Calculated properties

We ran rMGGAC on ordered Cs0.5Na0.5MgSb0.25As0.75 [I4mm, No. 107] (-1.2% biaxial strain in the (001) plane) and found that its computed smallest direct gap is 1.977 eV. When CaClI [C2/m, No. 12] (at 1.5 GPa) is calculated with r2SCAN+rVV10, the computed energy band gap is 4.5 eV. When intermetallic Ni3In2Bi [P-6m2, No. 187] is calculated with revTPSS (remark: doubtful), the electronic DOS in a window of about ±0.2 eV centered on the Fermi energy is 0.445 states/eV per atom. When the sodium beryllium arsenide NaBeAs [P-6m2, No. 187] is calculated with PBEsol+D3(BJ), the reciprocal of the direction-averaged inverse hole effective mass is 0.489 m_0. We ran HSE06 hybrid DFT on AgInI4 [I-4] and found that its enthalpy of formation is -0.7 eV/atom. When intermetallic MoRu3Al2 [P4/mmm, No. 123] is calculated with DFT (PBEsol), the bulk modulus B0 is 243 GPa. We ran MACE-MPA-0 (machine-learned potential) on the calcium silver germanide CaAgGe [P63/mmc, No. 194] and found that its lowest zone-centre optic mode frequency (negative when imaginary) is 18.88 1/cm. We ran SevenNet-l3i5 (machine-learned potential) on Cs2KRbAg2P2 [Pm] and found that its bulk modulus B0 is 14 GPa. We ran BLYP on the gallium aluminum nitride Ga2AlN3 [P3m1, No. 156] (at 10 GPa) and found that its computed smallest direct gap is 2.917 eV. In the lab, Ga2AlN3 (alloy, P63mc) shows a band gap of 4.09 eV (film, photoluminescence peak). We ran HSE06 hybrid DFT on the scandium silver telluride ScAgTe2 [R3m, No. 160] and found that its computed smallest direct gap is 1.885 eV. When the vanadium aluminum carbide V2AlC [R-3m, No. 166] is calculated with DFT (PBEsol), the second-order elastic constant C13 is 96.40 GPa, the second-order elastic constant C33 is 329.1 GPa, the second-order elastic constant C44 is 34.11 GPa, the direction-averaged Drude plasma frequency is 3.807 eV, the ħω_p,ab is 3.800 eV and the ρ0λ averaged over transport directions is 10.86 10⁻¹⁶ Ω m². We ran DFT (PBEsol) on Sn7S3Se4 [R3m] and found that its atomic volume is 25 Å^3/atom. When B2 YZn is calculated with PET-OMAD-S (machine-learned potential), the bulk modulus B0 is 59 GPa. Measurements on it find a bulk modulus of 64.2 GPa (single crystal, from single-crystal elastic constants). We ran DD-PBE0 on ordered In0.5Ga0.25Al0.25P [Pm, No. 6] (-3% uniaxial strain along [010]) and found that its computed smallest direct gap is 1.566 eV. When intermetallic MgPd2In [Fm-3m, No. 225] is calculated with HSE06 hybrid DFT, the atomic volume is 17 Å^3/atom. We ran r2SCAN meta-GGA on ordered Ba0.25Ca0.75Ge2 [R32, No. 155] and found that its lowest zone-centre optic mode frequency (negative when imaginary) is -41.24 1/cm. We ran r2SCAN meta-GGA on LiAlS2 [P-4m2] and found that its direction-averaged lattice contribution to the thermal conductivity at 300 K is 36.38 W/(m K), its κL (⊥ c, 300 K) is 46.27 W/(m K), its κL along the c axis at 300 K is 16.58 W/(m K) and its average lattice thermal conductivity of the isotopically pure crystal at 300 K is 37.36 W/(m K). We ran DFT-LDA on the vanadium selenide VSe [Pnma, No. 62] and found that its electronic DOS in a window of about ±0.4 eV centered on the Fermi energy is 0.900 states/eV per atom. We ran PET-OMat-S (machine-learned potential) on ordered MgSe0.5S0.5 [P-4m2, No. 115] (1 + 1 superlattice) and found that its direction-averaged lattice contribution to the thermal conductivity at 300 K is 16.31 W/(m K), its κL (⊥ c, 300 K) is 17.55 W/(m K), its κL along the c axis at 300 K is 13.83 W/(m K) and its average lattice thermal conductivity of the isotopically pure crystal at 300 K is 17.24 W/(m K). When the calcium platinum lead oxide CaPtPb2O6 [Cmmm, No. 65] (at 7.5 GPa) is calculated with HSE06 hybrid DFT, the atomic volume is 13 Å^3/atom. When PbGe2Si2 [R3m, No. 160] is calculated with HSE06 hybrid DFT, the computed energy band gap is 0.0 eV. We ran DFT (PBEsol) on CaIn2TiO6 [R3] and found that its static dielectric constant κ is 18. When Li3Sb [Fm-3m] (+3% biaxial strain in the (001) plane, other dimensions held) is calculated with PBE0, the computed energy band gap is 1.6 eV. When unstrained Li3Sb (β, Fm-3m) is measured, the band gap is 1.25 eV. When ordered In0.5Al0.5Se [P-1, No. 2] is calculated with DFT-LDA, the reciprocal of the direction-averaged inverse hole effective mass is 0.295 m_0.